Computed values

Ta₂WGe₆ in C222 was studied in MACE-MPA-0 (machine-learned potential), where its cell volume per atom equals 15.9 A^3/atom. Within PET-OMat-S (machine-learned potential), Mn₃Si in Pmmn is found to have a bulk modulus of 126 GPa. CaAl₂Po₄ in I422 was studied in r²SCAN, where its cell volume per atom equals 34.7 A^3/atom. Within PBEsol+DMFT, BaRhPtIn₂ in P4/nmm is found to have a highest long-lived on-site d-electron moment in the paramagnetic (PM) phase of 0.021 μB, a max. d-shell μ_inst of 1.100 μB and a ratio of the quasiparticle effective mass to the band mass of 1.026. Within PBEsol+DMFT, neutral antisite germanium on the cobalt sublattice (GeCo) in CaCoCuGe₂ in I4̄m2 (25-atom cell) is found to have a highest long-lived on-site d-electron moment in the paramagnetic (PM) phase of 0.389 μB and a max. d-shell μ_inst of 1.405 μB. Within r²SCAN+rVV10, a MnBiO₄(110) slab in I4₁/amd (10.2 Å film) is found to have a WF of 5.96 eV. Within optB88-vdW, HfTa2TiO8 in Cm is found to have a density of states within about 0.4 eV of the Fermi energy of 0.271 states/eV per atom. Within r²SCAN+SOC, La4Zn2In in R-3m is found to have a density of states within about 0.2 eV of the Fermi energy of 1.003 states/eV per atom. Pt substituting for Si in NiSi2 in Fm-3m (1 in 32) was studied in GGA-PBEsol (remark: doubtful), where its density of states within about 0.4 eV of the Fermi energy equals 0.271 states/eV per atom. A sheet of tolbachite (CuCl₂) in C2/m (2 layers) was studied in rev-vdW-DF2, where its theoretical bandgap energy equals 0.00 eV. a Lu₂Te₃(112̄0) slab in R3̄ (11.0 Å film) was studied in r²SCAN, where its ionization potential (IP) equals 5.82 eV. an ordered CdS₀.₄Se₀.₄Te₀.₂(010) slab in Cm (8.6 Å film) was studied in GGA-PBEsol, where its electron affinity χ equals 4.23 eV. a Sr₂Ag₂Ge(010) slab in C2/c (8.9 Å film) was studied in SOGGA, where its density of states within about 0.2 eV of the Fermi energy equals 0.461 states/eV per atom. Within GGA-PBEsol, P substituting for S in LiHg2TlS4 in I-42m (1 in 16) is found to have a theoretical largest spacing between adjacent energy levels near the Fermi level of 0.337 eV and a theoretical HOMO-LUMO gap of 0.000 eV. Within HSE, substitutional tungsten on the magnesium site (WMg) in bridgmanite (MgSiO₃) (1 in 8) (remark: doubtful: two programs disagree under PBEsol) is found to have a maximum spin magnetic moment on a single atom of 1.102 μB. a C40 VSi₂(112̄0) slab (5.3 Å film) was studied in GGA-PBEsol, where its density of states within about 0.2 eV of the Fermi energy equals 0.824 states/eV per atom. Within HISS, an Ag₂GeS₂Te(100) slab in Imm2 (6.2 Å film) is found to have a theoretical bandgap energy of 1.69 eV. Within GGA-PBEsol, UCrO₄ in P2₁/c is found to have a maximum spin magnetic moment on a single atom of 2.237 μB. Substitutional manganese on the vanadium site (Mn_V) in CsV₂S₂O in P4/mmm (1 in 8) was studied in HSE12s, where its M_tot per cell equals 2 μB and its maximum spin magnetic moment on a single atom equals 4.266 μB. an YScCu(101) slab in P4/nmm (11.1 Å film) was studied in r²SCAN, where its WF equals 2.79 eV. Mg substituting for Sc in ScIn2GaN4 in Cm (1 in 4) was studied in DFT-LDA (remark: doubtful: it includes the strain energy of another functional's geometry), where its ΔE_sub equals 3.13 eV. ordered CuAl₀.₂₅Ga₀.₇₅Te₂ in C2 was studied in HSE, where its theoretical bandgap energy equals 1.42 eV. Experiment gives CuAl0.25Ga0.75Te2 (alloy, I-42d) a band gap of 1.34 eV (nanostructure). Within GGA-PBEsol, a neutral Rb interstitial in Cs2RbAlCl6 in Fm-3m (30-atom cell) is found to have a M_tot per cell of 1 μB and a maximum spin magnetic moment on a single atom of 0.405 μB. Within GGA-PBEsol, SrPtAuAl5 in Imm2 is found to have a formation energy from the elements of -0.65 eV per atom.